Calculated properties

When unstrained CdTe (F-43m) is measured, the volume is 34.01 Å³/atom (diffraction). When zinc-blende CdTe (F-43m) (-2% biaxial strain in the (110) plane) is calculated with r2SCAN, the volume per atom is 34.5 Å³/atom.

We ran revTPSS on Ir$_{2}$NbHfCa (I-4m2) and found that its volume per atom is 20.9 Å³/atom.